DFT results

phonons alone in r2SCAN, at 300 K predicts that Ti<sub>3</sub>GaN in Cmcm has a mean free path of electrons at 300 K in r2SCAN, with any correction for spin-orbit coupling of 4.6 nm and a phonon-limited resistivity at 300 K in r2SCAN, with any correction for spin-orbit coupling of 30.15 μΩ cm.
phonons at Γ and the response to a field (r2SCAN+rVV10) predicts that K5AgI4 in I4/mmm (temperature: 300, carriers: holes, doping: 19) has a static permittivity, as AMSET was given it of 5.3 and a polar phonon's effective energy of 16 meV.
PBEsol-1/2 predicts that zircon (ZrSiO<sub>4</sub>) has a band gap in PBEsol-1/2 of 7.04 eV. Experiment gives it a band gap of 6.5 eV (body-centred tetragonal, approximate experimental value).
linear response in r2SCAN gives Y3Zn4Si4 in Immm an electron-phonon coupling λ of 0.31.
r²SCAN predicts that LiGeSbTe<sub>3</sub> in Imm2 has a formation energy of -0.33 eV/atom.
r²SCAN gives K<sub>2</sub>SrCdP<sub>2</sub> in Pmc2<sub>1</sub> a formation energy of -0.73 eV/atom.
r²SCAN gives ScCrO3 in Pnma a formation energy of -3.13 eV/atom.
GGA-PBEsol predicts that La2ON in R-3m (wavelength: 633, thickness: 10) has a least plasma energy over polarisations of 5.27 eV, a ratio of the second-greatest to the greatest of the three principal plasma energies of 1, a width of the clear window above the lowest plasmon of 0.45 eV, a reflectance at 633 nm of 39 %, a plasmonic quality −ε1/ε2 at 633 nm of 0.68 and a lightness L* of 35.
HSE predicts that Li<sub>2</sub>O in Fm-3m (temperature: 300) has a lattice thermal conductivity in its best direction at 300 K by the Boltzmann equation in HSE06 of 20.72 W/(m K), a mean lattice thermal conductivity with one isotope of each element at 300 K by the Boltzmann equation in HSE06 of 21.43 W/(m K), a share of the heat-carrying phonons' scattering that is by four-phonon collisions at 300 K by the Boltzmann equation in HSE06 of 11.1 %, a free path beyond which half of the heat is carried at 300 K by the Boltzmann equation in HSE06 of 10.4 nm, a lattice thermal conductivity along a at 300 K by the Boltzmann equation in HSE06 of 20.72 W/(m K) and a lattice thermal conductivity along b at 300 K by the Boltzmann equation in HSE06 of 20.72 W/(m K).
r2SCAN+U+rVV10 predicts that CuVO<sub>4</sub> in Imma has a lattice thermal conductivity in its best direction at 300 K by the Boltzmann equation in r2SCAN+U of 16.19 W/(m K).
HSE predicts that LaCuTe<sub>2</sub> in P3m1 has a lattice thermal conductivity along a at 300 K by the Boltzmann equation in HSE06 of 2.41 W/(m K), a lattice thermal conductivity along b at 300 K by the Boltzmann equation in HSE06 of 2.41 W/(m K), a lattice thermal conductivity along c at 300 K by the Boltzmann equation in HSE06 of 1.99 W/(m K), a free path beyond which half of the heat is carried at 300 K by the Boltzmann equation in HSE06 of 34.8 nm, a mean lattice thermal conductivity with one isotope of each element at 300 K by the Boltzmann equation in HSE06 of 2.28 W/(m K) and a share of the heat-carrying phonons' scattering that is by four-phonon collisions at 300 K by the Boltzmann equation in HSE06 of 10.0 %.
r²SCAN gives Fe<sub>7</sub>Al<sub>3</sub> in C2/m a density of 6.36 g/cm³, an energy above competing phases of 36 meV/atom, a cohesive energy of 4.52 eV/atom and a states at Fermi level of 0.41 per eV per atom.
r2SCAN+rVV10 predicts that tetragonal PbO has a volume of 19.8 Å³/atom. When PbO (P4/nmm) is measured, the volume is 19.84 Å³/atom (diffraction).
r²SCAN gives SrSn3Se4 in Pm a bulk modulus of 25 GPa.
r²SCAN gives alpha-KNO<sub>3</sub> a volume of 15.5 Å³/atom. Experimentally, it has a volume of 15.96 Å³/atom (298 K, diffraction).
HSE06, with r2SCAN's spin-orbit correction gives CsNbCl<sub>6</sub> in C2/c a calculated band gap in the photodiode of 3.38 eV.
r²SCAN predicts that Fe<sub>5</sub>Pd in P4/mmm has a density of 8.56 g/cm³, an energy above competing phases of 6 meV/atom, a cohesive energy of 4.61 eV/atom and a states at Fermi level of 0.63 per eV per atom.
AMSET (r2SCAN's bands fitted to HSE06's, without spin-orbit coupling) predicts that BaHgO<sub>2</sub> in R-3m (temperature: 300, bands: hse06, carriers: electrons, doping: 19) has a Seebeck coefficient with 10¹⁹ electrons per cm³ at 300 K by AMSET of -378 μV/K, a peak power factor with electrons at 300 K by AMSET of 17.5 μW/(cm K²), a peak power factor with electrons at 300 K by AMSET along the best axis of 20.4 μW/(cm K²), a ratio of the best axis's peak power factor with electrons at 300 K by AMSET to the worst axis's at that doping of 1.7 and a peak figure of merit with electrons at 300 K for an assumed lattice of 0.39.
Boltzmann equation in PBEsol gives chalcopyrite ZnSiAs<sub>2</sub> (temperature: 300) a mean lattice thermal conductivity at 300 K by the Boltzmann equation in PBEsol of 19.20 W/(m K), a lattice thermal conductivity in its worst direction at 300 K by the Boltzmann equation in PBEsol of 17.53 W/(m K), a ratio of the best direction's lattice thermal conductivity to the worst's at 300 K by the Boltzmann equation in PBEsol of 1.14, a mean width of the phonons, as a share of their frequency, at 300 K by the Boltzmann equation in PBEsol of 0.52 % and a share of the lattice thermal conductivity that is tunnelling between modes at 300 K by the Boltzmann equation in PBEsol of 0.83 %. As measured, it has a thermal conductivity of 0.14 W/(cm K) (300 K).
r2SCAN, quasi-harmonic to first order gives FeCuAl in P4/nmm a mean linear thermal expansion at 300 K by r2SCAN of 13.6 10⁻⁶/K, a mean linear thermal expansion from 300 to 1000 K by r2SCAN of 14.6 10⁻⁶/K, a mean Grüneisen parameter at 300 K by r2SCAN of 1.83 and a thermal pressure coefficient at 300 K by r2SCAN of 5.62 MPa/K.
HSE predicts that monoclinic Ga<sub>2</sub>O<sub>3</sub> has a formation energy of -1.96 eV/atom. As measured, it has a formation enthalpy of -1080 kJ/mol (298 K).
r²SCAN predicts that Sr<sub>2</sub>RuNbO<sub>6</sub> in P2<sub>1</sub>/c (wavelength: 633, thickness: 10) has a contrast of the reflectance between polarisations at 633 nm of 1 points, a mean absorption of a small sphere in water from 400 to 700 nm of 11.3 μm² per μm³, a mean absorption of a small sphere in water from 700 to 1350 nm of 0.78 μm² per μm³ and a mean ε2 of the transitions between bands from 800 to 2500 nm of 0.2.
r2SCAN, for the best-conducting or the mean polarisation gives Zr<sub>3</sub>CoSi<sub>3</sub> in C2/m an energy of the lowest plasmon for the best-conducting or the mean polarisation of 18.18 eV.
r²SCAN gives the (10-12) surface of Ta5N6 in P63/mcm a surface energy of 2.11 J/m2.
rev-vdW-DF2 predicts that 1T-ZrTe<sub>2</sub> in P-3m1 has a net magnetic moment of 0.00 μB/atom.
r²SCAN gives K<sub>4</sub>ThO<sub>4</sub> in P-1 a formation energy of -2.17 eV/atom.
r²SCAN gives MgCu2-type ZrV<sub>2</sub> (remark: the magnetic order is undecided) a net magnetic moment of 0.00 μB/atom.
HSE predicts that Sc<sub>3</sub>InSe<sub>6</sub> in R3 has a calculated least direct gap of 2.22 eV.
r²SCAN gives CsLuCdTe<sub>3</sub> in Cmcm a net magnetic moment of 0.00 μB/atom.
r2SCAN+rVV10 predicts that BiInTa<sub>2</sub>O<sub>8</sub> in P-1 has a volume of 12.6 Å³/atom.
HSE gives La<sub>5</sub>RuTe<sub>4</sub> in I4/m a largest atomic moment of 0.04 μB and a magnetisation of 0.02 T.
HSE predicts that Ga<sub>6</sub>S<sub>7</sub> in P2<sub>1</sub>/m has a calculated band gap of 1.21 eV.